Computed values

mBEEF predicts that beta-diniobium carbide has a theoretical band gap of 0.00 eV. Experimentally, NbC0.5 (alloy, orthorhombic) has a band gap of 0 eV (a metal, no gap).
DFT (PBEsol) predicts that ZrSc7Bi4 [#121] (at the lattice parameters of ZrSc7Sb4) has a lowest optical phonon at the zone centre (negative if imaginary) of 59.00 cm⁻¹.
DFT (PBEsol) predicts that NaPdO6Br [#149] (remark: without LO-TO splitting) has a highest zone-center phonon of 654 cm⁻¹.
DFT (PBEsol) predicts that Zr6CuAg [#200] (remark: without LO-TO splitting) has a highest zone-center phonon of 229 cm⁻¹.
DFT (PBEsol) predicts that TaMoGe2Si2 [#38] has a volume of 14.6 Å³ per atom.
MACE-MPA-0 (machine-learned potential) predicts that RbCeS2 [#166] (-1.2% [1-100] uniaxial strain) has a volume of 29.8 Å³ per atom. When unstrained RbCeS2 (R-3m) is measured, the volume is 29.77 Å³/atom (293 K, diffraction).
DFT (r2SCAN) predicts that BeCdSe2 [#26] has a hole mass (harmonic mean over directions) of 0.434 m_e.
HSE03 predicts that Co3Cu [#139] has a lowest optical phonon at the zone centre (negative if imaginary) of -120.9 cm⁻¹.
DFT (PBEsol) gives Cs2Cd2SSe2 [#12] a lowest optical phonon at the zone centre (negative if imaginary) of 26.21 cm⁻¹.
hybrid DFT (HSE06) predicts that MgScTi2N [#123] has a theoretical band gap of 0.00 eV.
HSEsol predicts that La2Rh4ZnIn5 [#65] (remark: doubtful: the cell and its end members may not have kept one structure) has an energy of mixing from LaRh2Zn3 and LaRh2In3 in the P6/mmm structure of 1.531 meV/atom.
DFT (PBEsol) predicts that ordered Ga0.4Al0.6P [#44] has a bulk modulus of 86 GPa.
SOGGA11 gives AuIn2 [#225] a density of states within about 0.2 eV of the Fermi level of 0.331 states/eV per atom and a mean Fermi velocity of 12.02 10⁵ m/s.
PET-OMat-S (machine-learned potential) gives GaB2N2P [#119] a volume of 9.7 Å³ per atom.
DFT (r2SCAN) gives NaAgAl2S2Te2 [#5] a mean distance from Ag to its 4 nearest neighbours of 2.763 Å and a mean distance from Na to its 4 nearest neighbours of 2.916 Å.
DFT (r2SCAN) gives Sc4Al2CN [#164] a formation energy of -0.91 eV per atom.